CuGa2AsSe2 (I-4m2), on the lattice of CuGa2AsTe2 / HSE06 / calculated minimum direct band gap: 0.318 eV
ZnCd2MgSe4 (P-42m) / HSEsol / calculated minimum direct band gap: 2.078 eV / direction-averaged hole mass mh (harmonic mean): 0.333 mₑ
Al3InP2Sb2 (Cm), applied [010]–[001] shear of +1.5% / DSH / calculated minimum direct band gap: 1.379 eV
Zn3CaMgTe5 (Imm2) / HSE06 / calculated minimum direct band gap: 2.325 eV / direction-averaged hole mass mh (harmonic mean): 0.703 mₑ
Al2NP (Pmn21), external pressure of 12 GPa / B3LYP / calculated minimum direct band gap: 1.733 eV
MgBe2Zn2Se5 (R3m), on the lattice of MgBe2Zn2S5 / GW (G₀W₀@r2SCAN) / calculated minimum direct band gap: 4.189 eV
InZn2AgSe4 (I-42m), -1.5% equibiaxial strain in (001) / HSE06 / calculated minimum direct band gap: 1.455 eV / strain-induced change in total energy: 2.168 meV atom⁻¹ / mean biaxial stress (tension positive): -0.917 GPa
GaAg2NaCl6 (R3), with the lattice vectors of NaAg2InCl6 / evGW0@r2SCAN / calculated minimum direct band gap: 4.522 eV
CuKO (I4/mmm) / r2SCAN+D3(BJ) / calculated minimum direct band gap: 1.740 eV
InCl (P63/mmc) / HSE06 / calculated minimum direct band gap: 3.302 eV
ordered Sc0.5Ga0.5N (Pmn21) / HSE06 / calculated minimum direct band gap: 3.813 eV
AlInSc4N6 (C2/m) / HSE06 / calculated minimum direct band gap: 2.841 eV
LiO2Cl (Cmcm), external pressure of 1 GPa / BEEF-vdW / calculated minimum direct band gap: 3.275 eV
ordered In0.8Ga0.2Sb (Imm2) / HSE06 / calculated minimum direct band gap: 0.281 eV [experiment: In0.8Ga0.2Sb (alloy, F-43m): band gap = 0.23 eV (polycrystal, 300 K, electrical and optical)]
BSe (R-3m) / DD-RSH-CAM / calculated minimum direct band gap: 4.182 eV
B2AsSb (R3m), uniaxially strained by +1.5% along [1-100] / GW (G₀W₀@HSE06) / calculated minimum direct band gap: 2.145 eV
half-Heusler NbIrGe (F-43m) / r2SCANh / calculated minimum direct band gap: 2.049 eV
NbK3SeTe3 (R3m) / r²SCAN / calculated minimum direct band gap: 1.317 eV
ordered Mg0.5Zn0.5O (P-4m2) / HSE06 / calculated minimum direct band gap: 3.683 eV [experiment: Mg0.5Zn0.5O (alloy, P63mc): band gap = 4.5 eV (film)]
Ba2GaTaO6 (Fm-3m) / evGW@r2SCAN / calculated minimum direct band gap: 6.276 eV
Al4NAs2Sb (I-4), with the lattice vectors of Ga4NAs2Sb / HSE06 / calculated minimum direct band gap: 0.823 eV
spinel Ga2CdO4 / HSE06 / calculated minimum direct band gap: 3.500 eV [experiment: band gap = 3.5 eV (powder, diffuse reflectance)]
Al2MgGeN4 (I-42m), +1.5% equibiaxial strain in (100) / HSE06 / calculated minimum direct band gap: 4.519 eV
Cs3VO2S2 (Imm2) / PBE0-1/3 / calculated minimum direct band gap: 4.808 eV
Al2GaBN4 (P3m1) / r2SCAN50 / calculated minimum direct band gap: 7.799 eV
LuFrSe2 (R-3m), -0.8% equibiaxial strain in (10-10) / SCAN+rVV10 / calculated minimum direct band gap: 2.416 eV
BaLaAgS3 (Cmcm), +3% uniaxial strain along [001], other dimensions held / r²SCAN / calculated minimum direct band gap: 2.437 eV
AlGa3In3P7 (R3m) / HSE06 / calculated minimum direct band gap: 1.799 eV
WBaSe4 (I41/amd), +1% equibiaxial strain in (001) / AM05 / calculated minimum direct band gap: 1.095 eV
SrCaMgBiSb (Cmc21) / sX-LDA / calculated minimum direct band gap: 0.872 eV
Pt2SnS4Se2 (P3m1), uniaxially strained by +3% along [1-100] / HSE06+D3(BJ) / calculated minimum direct band gap: 1.377 eV / strain-induced change in total energy: 8.613 meV atom⁻¹ / uniaxial normal stress (compression negative): 4.822 GPa
LaYO3 (Imma) / GW (G₀W₀@HSE06) / calculated minimum direct band gap: 5.603 eV